Crystal, Symmetry, Case, Theory, Remark, Result, lab value
"layered hexagonal GaN alloyed with Be and Sn (16.7% and 16.7% of the cation sublattice, respectively), flat layers imposed", -, "stress-free, one quasi-random Ga32Be8Sn8N48 cell", r2SCAN, not checked against measurements, a-axis lattice parameter 3.270 Å; c-axis lattice constant 4.933 Å, -
"(Ga, F) co-substituted perovskite SrHfO3 (1 Ga on Hf sites and 1 F on O sites per 8 formula units)", -, "lowest arrangement found, stress-free, space group P1, pseudocubic axes a ≤ b ≤ c", r²SCAN+rVV10, not checked against measurements, cell length a 4.050 Å; cell parameter along the b axis 4.051 Å; c lattice parameter 4.072 Å; cell volume divided by the number of formula units 66.79 Å3; average bond angle at the anions bridging octahedra 158.5 °; maximum lattice angle deviation from 90° 0.1 °, -
wurtzite AlN with Ca on 8.33% of the cation sites and Si on 8.33% of the cation sites, -, "(0001) film at -2% biaxial strain, one quasi-random Al40Ca4Si4N48 cell", r2SCAN, not checked against measurements, a-axis lattice parameter 3.082 Å; c-axis lattice constant 5.105 Å, -
Ta/N co-substituted anatase TiO2 with 1 Ta on the Ti sublattice and 1 N on the O sublattice per 8 f.u., -, "lowest arrangement found, stress-free, space group Cm, the ideal anatase cell's axes a ≤ b", r²SCAN+rVV10, not checked against measurements, cell length a 3.779 Å; cell parameter along the b axis 3.815 Å; c lattice parameter 9.612 Å; cell volume divided by the number of formula units 34.64 Å3, -
SrTiO3 perovskite, -, "(111) film clamped to the lattice of SrMoO3, space group P1, pseudocubic axes a ≤ b ≤ c", LDA, not checked against measurements; functionals give different space groups, cell length a 3.882 Å; cell parameter along the b axis 3.882 Å; c lattice parameter 3.884 Å; cell volume divided by the number of formula units 58.50 Å3; average bond angle at the anions bridging octahedra 169.8 °; maximum lattice angle deviation from 90° 1.1 °, -
"La-doped AlN in the planar-constrained layered hexagonal phase (8.33% cation substitution, dopants sequentially filling neighboring (0001) planes)", -, "stress-free, Al44La4N48 cell", r2SCAN, not checked against measurements, a-axis lattice parameter 3.371 Å; c-axis lattice constant 4.364 Å, -
rock salt Al0.83Sc0.17N with Y on 8.33% of the cation sites, -, "stress-free, one quasi-random Al36Sc8Y4N48 cell", LDA, not checked against measurements, a-axis lattice parameter 4.184 Å, -
rutile TiO2 with 1 Ti replaced by V and 1 O by N in a supercell of 8 formula units, -, "lowest arrangement found, stress-free, space group Cm, the ideal rutile cell's axes a ≤ b", PBEsol, not checked against measurements, cell length a 4.604 Å; cell parameter along the b axis 4.604 Å; c lattice parameter 2.934 Å; cell volume divided by the number of formula units 31.10 Å3; maximum lattice angle deviation from 90° 0.8 °, -
Ge-doped rocksalt Al0.75Sc0.25N with Ge on 6.25% of cation sites and charge-compensating cation vacancies on 2.08%, -, "stress-free, one quasi-random Al32Sc12Ge3N48 cell", LDA, not checked against measurements, a-axis lattice parameter 4.145 Å, -
intermetallic LiLaSn2, Cmcm, axes c < a < b, r2SCAN, -, a-axis length 4.626 Å; unit-cell edge length b 19.271 Å; c lattice constant 4.545 Å, -
Y-doped wurtzite GaN with Y on 33.3% of cation sites, -, "(0001) film at +1% biaxial strain, one quasi-random Ga32Y16N48 cell", PBEsol, not checked against measurements, a-axis lattice parameter 3.431 Å; c-axis lattice constant 5.234 Å, -
zinc blende Al0.75Sc0.25N with compensating vacancies on 4.17% of the cation sites and compensating vacancies on 4.17% of the N sites, -, "stress-free, one quasi-random Al34Sc12N46 cell", r2SCAN, -, a-axis lattice parameter 4.480 Å, -
perovskite SrTiO3 with 2 N substituting for O and 1 O vacancy per 4 formula units, -, "lowest arrangement found, stress-free, space group P1, pseudocubic axes a ≤ b ≤ c", PBEsol, not checked against measurements, cell length a 3.886 Å; cell parameter along the b axis 3.917 Å; c lattice parameter 3.962 Å; cell volume divided by the number of formula units 60.30 Å3; average bond angle at the anions bridging octahedra 166.3 °; maximum lattice angle deviation from 90° 0.3 °, -
polar orthorhombic (Pca21) Hf0.5Zr0.5O2 with Lu on 12.5% of the cation sites and Nb on 12.5% of the cation sites, -, "stress-free, one quasi-random Hf12Zr12Lu4Nb4O64 cell", r²SCAN+rVV10, not checked against measurements, a-axis lattice parameter 5.255 Å; unit-cell edge b 5.041 Å; c-axis lattice constant 5.070 Å, -
a (100) superlattice of rutile TiO2 and HfO2, -, "1 and 3 cation planes in turn, stress-free, space group P2, the ideal rutile cell's axes", PBEsol, not checked against measurements, cell length a 4.766 Å; cell parameter along the b axis 4.764 Å; c lattice parameter 3.179 Å; cell volume divided by the number of formula units 36.09 Å3; maximum lattice angle deviation from 90° 0.9 °, -
α-BaAl2Ge2, -, axes b < a < c, r2SCAN, -, a-axis length 10.264 Å; unit-cell edge length b 4.275 Å; c lattice constant 10.991 Å, "a = 10.21, b = 4.276, c = 10.987 Å (diffraction, on the paper's own axes)"